| Compound | Symmetry | System | Theory | Result | experiment |
|---|---|---|---|---|---|
| Ca2Pd3Sb4 | I4/mmm | - | r²SCAN | a 4.514 Å; lattice constant c 41.59 Å | - |
| Cu2 O4 Y1 | C2/c | Cl_O defect, 1 of 16 replaced | r²SCAN | a 8.047 Å; length of lattice vector b 9.727 Å; lattice constant c 5.745 Å; average distance from the dopant site to its 2 nearest neighbors 2.190 Å; relative change in mean atomic volume 4.797 % | - |
| Hf1 N4 Ti3 | I4/mmm | - | r²SCAN | a 4.328 Å; lattice constant c 8.632 Å | - |
| Al3 B2 Ga3 P8 | R3m | As_P defect (site 1 of 8), 1 of 24 replaced | r²SCAN | a 3.717 Å; lattice constant c 73.50 Å; average distance from the dopant site to its nearest neighbor 2.041 Å; relative change in mean atomic volume 0.454 % | - |
| Ga1 Na1 Si1 | P6₃/mmc | - | r²SCAN | a 4.097 Å; lattice constant c 9.327 Å; ρ_calc 2.959 g cm⁻³; mean nearest-neighbour (NN) spacing 2.684 Å; shortest interatomic distance d_min 2.365 Å | - |
| Au2 Sr3 | R-3 | - | r²SCAN | a 9.661 Å; lattice constant c 18.52 Å | a = 9.604, c = 18.36 Å (diffraction) |
| Ag7 Se1 Te3 | Cm | - | GGA-PBEsol | a 9.357 Å; length of lattice vector b 9.084 Å; lattice constant c 7.582 Å | - |
| BeHg3Te4 | Amm2 | Bi substituting for Te (next to 1 Be and 3 Hg), 1 in 16 | r²SCAN | a 4.467 Å; length of lattice vector b 8.932 Å; lattice constant c 12.84 Å; average distance from the dopant site to its 4 nearest neighbors 2.762 Å; relative change in mean atomic volume 0.104 % | - |